Computed values

CdCa2N2 (#139) | r²SCAN | formation energy: -0.68 eV/atom
CsCl-type PtSc, (111) facet | r²SCAN | surface energy: 1.46 J/m2
Cd3MgS4 (#215) | HSE | calculated least direct gap: 2.65 eV | calculated band gap with spin-orbit coupling: 2.63 eV | density: 4.11 g/cm³ | energy above competing phases: 9 meV/atom
NaLaC2O6 (#26) | r²SCAN+rVV10 | calculated least direct gap: 4.87 eV
InBi3S6 (#11) | HSE | calculated band gap: 1.78 eV
La2SrTe3 (#12), spin-orbit: if heavy | the Boltzmann equation for a metal (r²SCAN, scaled by Ziman's formula, with PBEsol's spin-orbit correction) | phonon-limited resistivity at 77 K by Ziman's formula in r2SCAN, with any correction for spin-orbit coupling: 9.76 μΩ cm
Cd4MgS5 (#82) | HSE | lattice thermal conductivity in its best direction at 300 K by the Boltzmann equation in HSE06: 9.86 W/(m K)
C49 TiSi2 | r²SCAN | density: 4.07 g/cm³ | energy above competing phases: -14 meV/atom | cohesive energy: 5.21 eV/atom | states at Fermi level: 0.24 per eV per atom; vs experimental value: density 3.85 g/cm³ (C49, X-ray)
inverse perovskite SnLa3N, (110) facet | r²SCAN | surface energy: 0.92 J/m2
AgPtPd2 (#47), spin-orbit: if heavy | the bands' velocities (r²SCAN, with PBEsol's spin-orbit correction) | plasma energy in r2SCAN, with any correction for spin-orbit coupling: 4.38 eV
Al4Y2Sr6O15 (#5) | r²SCAN+rVV10 | shear modulus: 60 GPa | Young's modulus: 151 GPa
Sc2SiTe (#141), temperature: 300, grain: 20, mass of: Si, mass: 127.6 | Boltzmann equation in the hybrid HSE06, with Si's mass set to 127.6 (remark: without scattering by electrons; metallic, and in good metals electrons carry most of the heat; the lattice part leaves out scattering by electrons, so may be too high) | mean lattice thermal conductivity at 300 K by the Boltzmann equation in HSE06, with one element's mass changed: 11.70 W/(m K) | lattice thermal conductivity in its best direction at 300 K by the Boltzmann equation in HSE06, with one element's mass changed: 13.14 W/(m K) | lattice thermal conductivity in its worst direction at 300 K by the Boltzmann equation in HSE06, with one element's mass changed: 8.80 W/(m K) | ratio of the best direction's lattice thermal conductivity to the worst's at 300 K by the Boltzmann equation in HSE06, with one element's mass changed: 1.49 | mean lattice thermal conductivity with one isotope of each element at 300 K by the Boltzmann equation in HSE06, with one element's mass changed: 12.03 W/(m K) | lattice thermal conductivity along a at 300 K by the Boltzmann equation in HSE06, with one element's mass changed: 13.14 W/(m K)
LaP2 (Cc) | r²SCANh | volume: 23.2 Å³/atom; vs experimental value: volume 22.77 Å³/atom (diffraction)
W6Mo (R-3), (11-20) surface | r²SCAN | surface energy: 3.64 J/m2
Rh3LaP (#107), (100) facet | r²SCAN | work function: 3.84 eV
PtPb2O6 (#58), (010) facet | r²SCAN | surface energy: 1.19 J/m2
GdBaCl5 (#15) | r²SCAN (remark: the magnetic order is undecided) | net magnetic moment: 1.00 μB/atom
Au3La3Sb4 (#220) | strained cells' stresses (r²SCAN) | longitudinal modulus, as AMSET was given it: 131 GPa
VMn2O5 (#62) | Meep, on r²SCAN+U with the gap of HSE06 | wire-grid extinction ratio at 248 nm: 17.8 dB | wire-grid transmittance at 248 nm: 56 %
Ca3TeO6 (P21/c) | r²SCAN+rVV10 | net magnetic moment: 0.00 μB/atom
Al6Co (#63), (221) facet, no spin | r²SCAN | surface energy: 1.04 J/m2
AlLuO3 perovskite | r²SCAN+rVV10 | net magnetic moment: 0.00 μB/atom
Cu4Pr3Si4 (#71) | r²SCAN | volume: 18.8 Å³/atom
CuCr2O4 (I41/amd), temperature: 300 | HSE | share of the heat-carrying phonons' scattering that is by four-phonon collisions at 300 K by the Boltzmann equation in HSE06: 7.0 % | free path beyond which half of the heat is carried at 300 K by the Boltzmann equation in HSE06: 17.6 nm